TM gives AlCoNiCu (#47) a net spin moment of 0.21 Bohr magnetons per atom. r2SCAN gives Fe₂PtCo₆ (#12) a net spin moment of 1.90 Bohr magnetons per atom. HSE06+D3(BJ) predicts that a sheet of V2Sn3S10 (C2/m) (2 layers) has a net spin moment of 0.13 Bohr magnetons per atom. HSE12s gives the (11-20) surface of PtCoGe (P3m1) (8.1 Å film) a net spin moment of 0.67 Bohr magnetons per atom. HSE06 gives Cs₄IrSO₃ (#8) a net spin moment of 0.11 Bohr magnetons per atom. PBEsol predicts that the (001) surface of Hf2V2C3 (C2/m) (10.0 Å film) has a net spin moment of 0.16 Bohr magnetons per atom. r2SCAN+rVV10 gives a Mg₄NiO₅(100) slab (#12) (thickness t = 12.8 Å) a net spin moment of 0.22 Bohr magnetons per atom. PBEsol gives the (100) surface plane of LaCoPO (lanthanum cobalt oxyphosphide) (#129) (thickness t = 7.8 Å) a net spin moment of 0.00 Bohr magnetons per atom. PBEsol predicts that orthorhombic gadolinium nickelate has a net spin moment of 1.53 Bohr magnetons per atom. Experiment gives it a saturation moment per atom of 1.5 μB (powder, in a saturating field, 2 K, magnetization to 14 T). LDA predicts that a Mn₄GaC₂As(112̄0) slab (#187) (thickness t = 5.8 Å) has a net spin moment of 0.91 Bohr magnetons per atom. LDA gives BaAgNiF6 (C2) a net spin moment of 0.11 Bohr magnetons per atom. HSE06+D3(BJ) gives Sr₂FeO₃Br (#129) a net spin moment of 0.71 Bohr magnetons per atom. r2SCAN predicts that a MgSnFeF₆(100) slab (#5) (thickness t = 7.9 Å) has a net spin moment of 0.44 Bohr magnetons per atom. WC gives Hf₂TiCrN₄ (#119) a net spin moment of 0.34 Bohr magnetons per atom. HSE12s predicts that a CoAu₅(110) slab (#123) (thickness t = 8.1 Å) (remark: doubtful: the cells may be in different spin or electronic states, so their differences needn't come from the stated change) has a net spin moment of 0.41 Bohr magnetons per atom. MS-B86bl gives a MnAu₆Ag₂(100) slab (#12) (thickness t = 8.6 Å) a net spin moment of 0.52 Bohr magnetons per atom. r2SCAN predicts that a Fe₂Pt₃Al(010) slab (#65) (thickness t = 5.8 Å) has a net spin moment of 1.16 Bohr magnetons per atom. r2SCAN predicts that an UPS(100) slab (#129) (thickness t = 14.8 Å) has a net spin moment of 0.79 Bohr magnetons per atom. r2SCAN gives Hf₃ZrRu₄Co₁₆ (#215) a net spin moment of 1.27 Bohr magnetons per atom. PBEsol gives a Sc₄FeRh₃(100) slab (#139) (thickness t = 8.9 Å) a net spin moment of 0.12 Bohr magnetons per atom. vdW-DF-cx predicts that a RbMnSe₂(100) slab (#119) (thickness t = 3.9 Å) has a net spin moment of 1.00 Bohr magnetons per atom. r2SCAN predicts that a TlCrOsO₆(112̄0) slab (#149) (thickness t = 10.2 Å) has a net spin moment of 0.22 Bohr magnetons per atom. r2SCAN gives RhCo (I41/amd) a net spin moment of 1.50 Bohr magnetons per atom. PBEsol gives the (0001) surface of FeCo4 (P-3m1) (20.2 Å film) a net spin moment of 1.70 Bohr magnetons per atom. LDA predicts that a MnAl₂(010) slab (#70) (thickness t = 3.9 Å) has a net spin moment of 0.90 Bohr magnetons per atom. HISS predicts that the (110) surface of HfIrCoAl (F-43m) (4.3 Å film) has a net spin moment of 0.20 Bohr magnetons per atom. WC gives CsFe₂SbP (#63) a net spin moment of 0.27 Bohr magnetons per atom. WC predicts that a (0001) thin film of TiCo₃ (with a thickness of about 8 Å) has a net spin moment of 0.72 Bohr magnetons per atom. PBEsol gives Tb2B2C3 (Cmmm) a net spin moment of 1.72 Bohr magnetons per atom. BEEF-vdW gives Co2AlSi (Fm-3m) a net spin moment of 0.28 Bohr magnetons per atom. r2SCAN+rVV10 predicts that a MnFe₂Ni₂(0001) slab (#166) (thickness t = 8.0 Å) has a net spin moment of 2.27 Bohr magnetons per atom. PBEsol+SOC gives a (0001) thin film of RuIr₂Co₂ (ca. 10 Å thick, in the ordered crystal's own setting) a net spin moment of 0.52 Bohr magnetons per atom.